Task: estimate the r²SCAN result for NbYF6 [P312, No. 149].
Answer: density 3.56 g/cm^3, energy relative to competing phases 100 meV atom⁻¹ and cohesive energy (E_coh) 5.68 eV atom⁻¹

Q: What does r²SCAN give for Co2Al [Pnma]?
A: The bulk modulus K is 154 GPa.

Q: What does r²SCAN give for V2BaSb2 [P-1, No. 2] (remark: the magnetic order is undecided)?
A: The largest atom-resolved magnetic moment is 1.87 Bohr magnetons, the magnetization is 0.00 T and the spin polarization ratio at the Fermi energy (absolute value) is 0.00 %.

Q: What does r²SCAN give for MoB2O6(010) surface [Pmn2_1, No. 31]?
A: The γ_surf is 0.29 J/m2.

Task: estimate the r²SCAN+U+rVV10 result for FeWO3F3 [R3].
Answer: bulk modulus K 37 GPa

Q: What does r²SCAN+rVV10 give for MgB4O7 [Iba2]?
A: The heat of formation is -2.66 eV atom⁻¹.

Task: estimate the r²SCAN result for Co9MnZrTm5Si2 [P6_3mc, No. 186].
Answer: heat of formation -0.35 eV atom⁻¹

Q: What does r²SCAN give for LaHfVO5 [Pca21] (no spin)?
A: The density is 7.61 g/cm^3 and the cohesive energy (E_coh) is 7.01 eV atom⁻¹.

Task: estimate the r²SCAN+rVV10 result for HfTi2O6 [Pbcn].
Answer: magnetic moment per atom 0.00 Bohr magnetons per atom

Q: What does r²SCAN+rVV10 give for AlScPdTe5 [P3m1, No. 156]?
A: The density is 5.96 g/cm^3, the energy relative to competing phases is 14 meV atom⁻¹, the cohesive energy (E_coh) is 3.85 eV atom⁻¹ and the N(EF) is 0.17 per eV per atom.

Q: What does r²SCAN give for MnSe [P63mc]?
A: The heat of formation is -0.94 eV atom⁻¹.
Experimentally, MnSe (Fm-3m) has a formation enthalpy of -154.9 kJ/mol.

Q: What does HSE06 give for orthorhombic silver aluminium oxide?
A: The calculated min. direct gap is 2.64 eV and the calculated Eg (with SOC) is 2.35 eV.
Experimentally, it has a band gap of 2.95 eV (powder).